{"formula": "monoclinic Mg5CdO6", "sg": "Cm", "xc": "HSE06@PBE", "calculated direct gap E_g,dir [eV]": 3.505}
{"formula": "tetragonal PdFeTiSi2", "sg": "I-4m2", "xc": "WC", "near-Fermi-level density of states (DOS, window half-width ≈ 0.2 eV) [states/eV per atom]": 0.670}
{"formula": "GaCuBr4", "case": "2D sheet", "xc": "PBEsol", "CBM depth below vacuum [eV]": 4.61}
{"formula": "hexagonal Al2SeS", "sg": "P-6m2", "xc": "PBE+D3(BJ)+SOC", "calculated direct gap E_g,dir [eV]": 2.324}
{"formula": "InOF", "sg": "Fddd", "measured": "volume 12.48 Å³/atom (diffraction)", "xc": "PBE", "cell volume per atom [Å³ per atom]": 13.0}
{"formula": "tetragonal AlCoRuTa", "sg": "P4mm", "case": "at 2 GPa", "xc": "PBEsol", "remark": "without LO-TO splitting", "top zone-centre optical mode [1/cm]": 380}
{"formula": "tetragonal ZrSiGe2", "sg": "P-4m2", "xc": "PBEsol", "cell volume per atom [Å³ per atom]": 24.5}
{"formula": "Cd2Zn3SeTe4", "sg": "Imm2", "case": "on the lattice of Hg2Zn3SeTe4", "xc": "LDA", "calculated band-gap energy [eV]": 0.72}
{"formula": "NiAs-type aluminum arsenide", "sg": "P63/mmc", "measured": "AlAs (F-43m): shear modulus 44 GPa, Young's modulus 116 GPa, longitudinal speed of sound 5.7 km/s (approximate, derived from GaAs/AlAs superlattice line frequencies with elastic model, along growth axis, Raman folded acoustic phonons); AlAs (zincblende, F-43m): Poisson's ratio 0.3", "xc": "GFN1-xTB (tight binding)", "remark": "doubtful: it relaxed to a cell whose proportions differ from the given one's by over 8%", "shear modulus (VRH average) [GPa]": 26.08, "Young's modulus E in the Hill approximation [GPa]": 70.97, "structural energy difference relative to the Pa-3 form [meV atom⁻¹]": -59.52, "Hill-averaged Poisson ratio": 0.361, "speed of sound (longitudinal, polycrystalline) [km/s]": 4.868, "S-wave velocity of the polycrystalline material [km/s]": 2.272}
{"formula": "TaNbAsP", "sg": "Imm2", "xc": "WC", "near-Fermi-level density of states (DOS, window half-width ≈ 0.2 eV) [states/eV per atom]": 0.152, "mean Fermi speed [10⁵ m/s]": 3.360}
{"formula": "WMoN2", "sg": "P-3m1", "case": "+1% uniaxial strain along [0001], other dimensions held", "xc": "optB88-vdW", "near-Fermi-level density of states (DOS, window half-width ≈ 0.2 eV) [states/eV per atom]": 0.479, "mean Fermi speed [10⁵ m/s]": 6.882, "energy relative to the unstrained structure [meV atom⁻¹]": 2.320, "stress along the uniaxial loading direction (positive for tension) [GPa]": 7.320}
{"formula": "rhombohedral AlAg", "sg": "R-3m", "case": "CuPt-type input structure", "xc": "PET-MAD-S 1.6 (machine-learned potential)", "formation energy [eV/atom]": -0.04}
{"formula": "SnSi4C5", "sg": "I-4m2", "xc": "PBEsol", "elastic constant C33 [GPa]": 339.0, "elastic constant C44 [GPa]": 193.0, "Hill-averaged Poisson ratio": 0.194, "calculated Vickers hardness (empirical relation) [GPa]": 23.38, "speed of sound (longitudinal, polycrystalline) [km/s]": 9.777, "S-wave velocity of the polycrystalline material [km/s]": 6.025}
{"formula": "trigonal In3Ni2", "sg": "P-3m1", "case": "biaxially strained by +1% in the (0001) plane", "xc": "PBE", "(0001) out-of-plane strain [%]": -0.602}
{"formula": "V7AgO12", "sg": "C2/m", "xc": "r2SCAN", "magnetic moment [Bohr magnetons per atom]": 0.01}
{"formula": "MnCoAs", "sg": "P4/nmm", "xc": "PET-OMat-S (machine-learned potential)", "elastic constant C44 [GPa]": 43.29}
{"formula": "rhombohedral Sb2SeTe2", "sg": "R-3m", "case": "at the lattice parameters of Ga2SeTe2", "xc": "r2SCAN+rVV10", "remark": "doubtful", "near-Fermi-level density of states (DOS, window half-width ≈ 0.2 eV) [states/eV per atom]": 0.054}
{"formula": "platinum diselenide", "case": "2D sheet, uniaxial ΔL/L_0 = +1% along the in-plane direction orthogonal to a shortest lattice vector", "xc": "HSEsol", "ionization energy [eV]": 6.19}
{"formula": "orthorhombic TiZrSr2O6", "sg": "Amm2", "xc": "PBEsol", "remark": "doubtful", "m_h* (harmonic average over directions) [m_e]": 1.311}
{"formula": "trigonal In2PAs", "sg": "P3m1", "case": "-0.5% [0001] uniaxial strain", "xc": "PBEsol", "energy relative to the unstrained structure [meV atom⁻¹]": 0.216, "stress along the uniaxial loading direction (positive for tension) [GPa]": -0.518}
{"formula": "FeCo2Pd5", "sg": "Pm", "xc": "PBEsol", "cell length a [Å]": 5.437, "cell length b [Å]": 2.680, "unit-cell parameter c [Å]": 7.313, "density ρ [g/cm^3]": 11.00, "mean nearest-neighbor separation [Å]": 2.562, "cell angle beta (conventional cell) [degrees]": 90.14}
{"formula": "monoclinic VW3S4Te4", "sg": "Pm", "xc": "r2SCAN+D3(BJ)", "cell volume per atom [Å³ per atom]": 22.0}
{"formula": "CdSnO2", "sg": "P4mm", "case": "on the lattice of MgSnO2", "xc": "HSE06@PBE", "calculated direct gap E_g,dir [eV]": 1.562}
{"formula": "thallium(I) oxide", "case": "2D sheet", "xc": "LDA", "ionization energy [eV]": 4.96}
{"formula": "monoclinic Hf2GeSiO8", "sg": "C2/m", "xc": "SevenNet-l3i5 (machine-learned potential)", "minimum optical phonon frequency ω_min at the Γ point (imaginary modes negative) [1/cm]": 80.77}
{"formula": "tetragonal Ga3Os", "sg": "P42/mnm", "xc": "PBEsol", "m_h* (harmonic average over directions) [m_e]": 0.341}
{"formula": "zinc-blende indium phosphide", "case": "biaxially strained by +1% in the (001) plane", "measured": "unstrained InP (cubic (-43m), F-43m): band gap 1.35 eV", "xc": "GW (G0W0 from PBE)", "calculated direct gap E_g,dir [eV]": 0.778}
{"formula": "orthorhombic W3Mo", "sg": "Ama2", "xc": "PBE", "cell volume per atom [Å³ per atom]": 16.3}
{"formula": "orthorhombic AgMgP", "sg": "Pnma", "case": "biaxially strained by +3% in the (001) plane", "xc": "revPBE+D3", "remark": "without LO-TO splitting", "top zone-centre optical mode [1/cm]": 336}
{"formula": "orthorhombic CoCu3", "sg": "Imm2", "xc": "PBEsol", "magnetic moment [Bohr magnetons per atom]": 0.30}
{"formula": "rhombohedral GaInAsBi", "sg": "R3m", "xc": "PW91", "minimum optical phonon frequency ω_min at the Γ point (imaginary modes negative) [1/cm]": 33.77}
{"formula": "NiAgCu4Al2", "sg": "R3m", "xc": "RPBE", "remark": "doubtful: it includes the strain energy of another functional's geometry", "formation energy [eV/atom]": -0.11}